MgCdSe2 (R3m); MACE-MPA-0 (machine-learned potential); cell volume per atom: 28.7 A^3/atom
GaCuSeTe (I212121, #24), biaxially strained by +1.6% in the (100) plane; PET-OMat-S+D3(BJ) (machine-learned potential); cell volume per atom: 24.5 A^3/atom
AgCNS (Pnnm), -0.75% biaxial strain in the (001) plane; r2SCAN meta-GGA; cell volume per atom: 20.2 A^3/atom; vs expt.: unstrained AgCNS (Pnnm): volume 20.16 Å³/atom (diffraction)
Au2In2SnSb (R3m); DFT-LDA; cell volume per atom: 24.1 A^3/atom
InAl3O4 (Amm2, #38); SevenNet-l3i5 (machine-learned potential); cell volume per atom: 14.9 A^3/atom
CNH6F (R3m, #160); PET-OMAD-S+D3(BJ) (machine-learned potential); cell volume per atom: 8.0 A^3/atom
MgZn3Ge4As8 (P1); HSE06 hybrid DFT; cell volume per atom: 23.3 A^3/atom
D03 GaMn3; r2SCAN meta-GGA (remark: doubtful); cell volume per atom: 14.6 A^3/atom
AlCdSbS (R3m, #160); MACE-MPA-0+D3(BJ) (machine-learned potential); cell volume per atom: 26.7 A^3/atom
ZnRhNiTa (I-4m2, #119); SevenNet-l3i5 (machine-learned potential) (remark: doubtful: it relaxed to a cell whose proportions differ from the given one's by over 8%); cell volume per atom: 14.1 A^3/atom
LaLiSTe (R-3m); BEEF-vdW; cell volume per atom: 28.2 A^3/atom
Al4GaP5 (I-4m2, #119); r2SCAN meta-GGA; cell volume per atom: 20.5 A^3/atom